Computed values

ilmenite-type MgMnO3 | DFT (PBE) | largest atomic moment: 2.39 μB | magnetisation: 0.00 T | lead of parallel spins over the best other order: -16 meV per magnetic atom; vs lab value: ordered moment = 2.527 μB (for Mn, 3 K, powder neutron diffraction)